## K2CaBr4 [C2/m]
r2SCAN results
volume: 34 Å³/atom

## Co$_3$MoW$_2$ [Pmm2]
HSE06 results
near-Fermi-level density of states (DOS, window half-width ≈ 0.4 eV): 0.703 states/eV per atom

## Zn$_2$PdNb, (110)-oriented film, about 8 Å thick (on the ordered crystal's own axes), with Ti for the outermost Nb
PBEsol results
magnetic moment: 0.1 μB/atom

## monoclinic Hg4 S1 Se6 Te1 Zn4 [Pm]
PBEsol results
highest Gamma-point phonon wavenumber of the calculated cell: 285.5 cm^-1
ΔE$_{mix}$ vs. R3m Zn$_2$Hg$_2$SSe$_3$ and R3m Zn$_2$Hg$_2$TeSe$_3$: 1.549 meV atom⁻¹

## LaYCd6 [P4/mmm]
PBEsol results
elastic constant C$_{33}$: 83.09 GPa
elastic constant C$_{44}$: 35.23 GPa
Poisson's ratio (Hill): 0.331
polycrystalline P-wave velocity: 3.465 km s⁻¹
speed of sound (shear waves, polycrystal): 1.742 km s⁻¹
Debye temperature from elastic constants: 204.6 K

## inverse Heusler CoMn$_2$Ge [F$\bar{4}$3m]
MS-PBEl results
remark: doubtful
magnetic moment: 0.8 μB/atom
expt.: saturation moment per atom = 0.7475 μB (polycrystal, 5 K, SQUID)

## TaWMo [I4mm], (100) surface, 12.7 Å film
HSE06 results
theoretical band-gap energy: 0.0 eV

## Ni$_4$ZrHf [F$\bar{4}$3m], neutral antisite Ni on the Zr sublattice (Ni$_{\mathrm{Zr}}$), 24-atom cell
r2SCAN results
near-Fermi-level density of states (DOS, window half-width ≈ 0.4 eV): 0.778 states/eV per atom

## AuCrF$_6$ [R$\bar{3}$], substitutional Ni impurity at the Cr site (Ni$_{\mathrm{Cr}}$), 1 in 4
r2SCAN+rVV10 results
total magnetization of the cell: 8 Bohr magnetons
maximum atom-resolved spin moment: 1.910 Bohr magnetons

## IrCoSb$_2$P$_2$ [Pc]
HSE06 results
theoretical band-gap energy: 1.0 eV

## Ni$_4$Pt$_4$Co [I4/mmm], (100) surface plane, 7.9 Å film
HSE06 results
theoretical band-gap energy: 0.0 eV

## Cu$_2$Pd$_5$NiMn$_4$ [I4/mmm]
PBEsol results
magnetic moment: 1.5 μB/atom